Calculated properties

1. InHg₂AgS₄(010) (#8), 6.2 Å film: HSE06 calculated minimum direct band gap 2.326 eV
2. SrTa2O6, (010) film, about 8 Å thick (on the ordered crystal's own axes), with Sb for the outermost Ta: optPBE-vdW calculated minimum direct band gap 2.509 eV
3. KGeF₃(010) (#11), 11.2 Å film: PBEsol calculated minimum direct band gap 4.168 eV
4. K₄OBr₂(100) (#139), 5.1 Å film: HSEsol+SOC calculated minimum direct band gap 2.321 eV
5. LaBS3 (P21/m): LAK calculated minimum direct band gap 1.931 eV; vs lab value: LaBS3 (Pna21): band gap = 3.18 eV
6. RhMgRbCl₆(112̄0) (#149), 6.2 Å film: PBEsol calculated minimum direct band gap 0.978 eV
7. Mo₄WS₄Se₆ (#8): HSE12 calculated minimum direct band gap 2.179 eV, reciprocal of the direction-averaged inverse hole effective mass 0.747 m_e
8. In₂F₃(010) (#12), 6.5 Å film: HSE06 calculated minimum direct band gap 2.185 eV
9. ReSeTe (#2): HSE06+D3 calculated minimum direct band gap 1.485 eV
10. Sn₂CaTe₃ (#164): HSE06 calculated minimum direct band gap 0.949 eV
11. ordered In₀.₅Al₀.₅Se (#2): HSE06 calculated minimum direct band gap 1.374 eV
12. VTlCs₂Se₄(100) (#121), 12.7 Å film: PBEsol calculated minimum direct band gap 1.403 eV
13. In4PAs3 (Pmn21): r2SCAN+SOC calculated minimum direct band gap 0.181 eV
14. RaAs2O6 (P-31m): HISS+SOC calculated minimum direct band gap 6.371 eV
15. ordered Cs₀.₂Rb₀.₈I(001) (#71), 13.0 Å film: HSE06 calculated minimum direct band gap 4.314 eV
16. Cu₂MgSiSe₃Te(010) (#8), 4.1 Å film: r2SCAN+SOC calculated minimum direct band gap 1.979 eV
17. ThNCl(100) (#129), 12.1 Å film: PBEsol calculated minimum direct band gap 2.873 eV
18. SrZnOTe (Cmc21), (100) surface, 8.5 Å film: HSE06 calculated minimum direct band gap 3.138 eV
19. HfSnS4 (Pmc21), sheet, 3 layers: HSE06+D3 calculated minimum direct band gap 1.940 eV
20. Cd₂RbCsP₂(112̄0) (#164), 6.6 Å film: mBEEF calculated minimum direct band gap 1.034 eV
21. Hg2ZnO3 (Cmc21), (100) surface, 15.8 Å film: r2SCAN+D3(BJ) calculated minimum direct band gap 0.226 eV
22. SrSiO3 (Pna21), (010) surface, 22.5 Å film: HSE06 calculated minimum direct band gap 5.359 eV
23. PbS₂ (#58): PBEsol calculated minimum direct band gap 0.801 eV
24. InKH(112̄0) (#166), 5.1 Å film: HSE06 calculated minimum direct band gap 0.712 eV
25. ZrCuTlSe₃(110) (#63), 3.7 Å film: r²SCAN calculated minimum direct band gap 0.371 eV
26. AgPS (#62): r2SCAN+rVV10 calculated minimum direct band gap 0.418 eV
27. Tl2S2Te (Cmc21): r²SCAN calculated minimum direct band gap 0.753 eV
28. La2NiZnO6 (R-3), (11-20) surface, 5.5 Å film: LDA calculated minimum direct band gap 0.241 eV
29. YF₃ (#165): HSE06 calculated minimum direct band gap 9.979 eV
30. CdCa₂I₆ (#12), isolated sheet, 1 layer: HSE06+D3 calculated minimum direct band gap 3.911 eV
31. SnK₂Br₄(001) (#12), 15.7 Å film: HSE06 calculated minimum direct band gap 3.364 eV
32. KScSe2 (P-3m1), (11-20) surface, 13.7 Å film: PBEsol calculated minimum direct band gap 1.375 eV